First-principles data

| Crystal | Symmetry | System | experiment | Method | Volume [Å³/atom] |
|---|---|---|---|---|---|
| ZrHf3C3As | Pmmm, No. 47 | - | - | GGA-PBE | 15 |
| indium fluoride | Fm-3m, No. 225 | - | InF3 (R-3c): volume = 15.19 Å³/atom (diffraction) | WC | 10 |
| Sn2Pb2SeSTe2 | Pm, No. 6 | -1% (001) biaxial strain | - | GGA-PBE | 31 |
| ScTlS2 | P63/mmc | - | - | PET-OMAD-S (machine-learned potential) | 22 |
| fcc aluminum | - | - | volume = 16.60 Å³/atom (diffraction) | MEAM (force field) | 17 |
| TiHfZrSr3O9 | Amm2, No. 38 | P = 3 GPa | - | rev-vdW-DF2 | 13 |
| MoTi4CAs4 | P3m1, No. 156 | - | - | GGA-PBEsol | 15 |
| TiSi3O8 | P-4m2, No. 115 | uniaxial [001] strain of +1% | - | r²SCAN | 19 |
| AlScN2 | P4/mmm, No. 123 | -0.8% (100) biaxial strain | - | GGA-PBEsol | 10 |
| AgAuCd2 | Fm-3m, No. 225 | - | volume = 18.35 Å³/atom (diffraction) | LDA | 17 |
| GaInNSb | Pm, No. 6 | - | - | GGA-PBEsol | 22 |
| GeSc2Se2Te2 | Pmm2 | -0.75% biaxial strain in the (010) plane | - | SevenNet-0 (machine-learned potential) | 27 |
| SiGe | Cm, No. 8 | P = 2 GPa | - | PET-MAD-S 1.6 (machine-learned potential) | 22 |
| lithium manganese arsenate | I-4, No. 82 | uniaxial [001] strain of -0.8% | - | PET-OMat-S (machine-learned potential) | 14 |
| AlYN2 | P3m1, No. 156 | - | - | GGA-PBE | 14 |
| Mg4PdZn | C2/m | -1% uniaxial strain along [010] | - | GGA-PBE | 19 |